We ran GGA-PBE on Ni3RuSi4 (space group #6) and found that its mean atomic volume is 13 Å³/atom.
We ran GGA-PBE on ordered Sc0.25Ga0.5Al0.25N (space group #6) (+2% [010] uniaxial strain) and found that its d_max from Al to its first coordination shell is 1.966 angstrom and its mean lateral strain ε_lat is -0.540 %.
When MnCoNiSi (space group F-43m) is calculated with SevenNet-l3i5 (machine-learned potential), the mean atomic volume is 11 Å³/atom.
When LuO7Si2Y (space group #12) (under biaxial strain of -0.5% in the (100) plane) is calculated with PET-OMat-S (machine-learned potential), the mean atomic volume is 13 Å³/atom.
When Ba2FeNbO6 (space group #123) (+3% [100] uniaxial strain) is calculated with GGA-PBEsol (remark: not the ground state), the total magnetic moment per atom is 0.4 μB per atom.
When ordered Ba0.5Ca0.5Hf0.5Zr0.5O3 (space group #47) (under 9 GPa pressure) is calculated with GGA-PBEsol, the mean atomic volume is 13 Å³/atom.
We ran GGA-PBEsol on CHfN3Ti3 (space group #38) and found that its E_form is -1.7 eV atom⁻¹.
We ran GGA-PBEsol on ordered Hg0.25Mg0.75S0.5Te0.5 (space group #156) and found that its E_form is -0.8 eV atom⁻¹.
When ordered HgBr0.5I0.5 (space group #107) (+3% biaxial strain in (110), no Poisson relaxation) is calculated with r²SCAN, the average electron effective mass is 0.38 mₑ.
When AlIn2N3 (space group #156) (under biaxial strain of +2% in the (10-10) plane) is calculated with GGA-PBEsol, the mean atomic volume is 14 Å³/atom.
We ran LDA on Al2Ga3N3As2 (space group R3m) and found that its mean atomic volume is 15 Å³/atom.
When ordered Ge0.25Si0.75O2 (space group #5) (-2.4% biaxial strain in (100), no Poisson relaxation) is calculated with MS2, the calculated band-gap energy is 5.2 eV.
We ran LDA (VWN) on Al2CoNi2Ti (space group #156) (under biaxial strain of +1% in the (0001) plane) and found that its average DOS within approximately ±0.2 eV of the Fermi level is 0.811 states/eV per atom.
When CGa2S (space group #160) (+1% [0001] uniaxial strain) is calculated with GGA-PBE, the mean atomic volume is 17 Å³/atom.
When Cd3Cu5 (space group #25) (at the lattice parameters of Cd3Zn5) is calculated with revPBE+D3, the average DOS within approximately ±0.2 eV of the Fermi level is 0.343 states/eV per atom.
We ran SCAN on BeS2 (space group Cccm) (+3% biaxial strain in the (001) plane) and found that its average electron effective mass is 0.38 mₑ.
When rutile O2V (space group #136) is calculated with GGA-PBEsol, the average DOS within approximately ±0.2 eV of the Fermi level is 0.504 states/eV per atom, the spin polarisation near the Fermi level is 82.57 % and the maximum atom-resolved spin moment is 1.013 μB.
We ran GGA-PBEsol on HfNbSi4Ti2 (space group #47) (under biaxial strain of +0.8% in the (100) plane) and found that its d_max from Hf to its first coordination shell is 2.935 angstrom and its out-of-plane strain normal to (100) is -0.758 %.
We ran LDA on TiAsCl (space group P3m1) and found that its mean atomic volume is 20 Å³/atom.
When ordered Cd0.5Zn0.5Te (space group #140) is calculated with GGA-PBEsol, the calculated band-gap energy is 0.0 eV.
We ran GGA-PBE on TaP (space group P-6m2) (remark: without LO-TO splitting) and found that its top zone-centre optical mode is 358 cm⁻¹. As measured, TaP (non-centrosymmetric body-centred tetragonal (NbAs type), I41md) has a highest zone-centre phonon of 410.9 cm⁻¹ (single crystal, 300 K, polarized micro-Raman).
We ran GGA-PBEsol on CoMnP (space group P-62m) (started as P-62m) and found that its average DOS within approximately ±0.2 eV of the Fermi level is 0.601 states/eV per atom, its spin polarisation near the Fermi level is -20.82 % and its maximum atom-resolved spin moment is 2.606 μB.
When body-centered tetragonal In is calculated with PET-OMAD-S (machine-learned potential), the elastic modulus C11 is 36.85 GPa, the elastic modulus C12 is 44.74 GPa, the elastic modulus C13 is 38.15 GPa, the elastic modulus C33 is 40.76 GPa and the elastic modulus C44 is 10.71 GPa. Experiment gives In (I4/mmm) a C11 of 44.5 GPa (single crystal, 293 K), a C12 of 40.56 GPa (bct, single crystal, 77 K), a C13 of 41 GPa (tetragonal, In type), a C33 of 45.15 GPa (tetragonal, single crystal, 300 K, adiabatic) and a C44 of 6.55 GPa (single crystal, 293 K).
We ran GGA-PBE on Al4Cu2NiPt (space group #25) (+2.25% shear, axes [001] and [010]) (remark: doubtful) and found that its τ_shear is 0.483 GPa.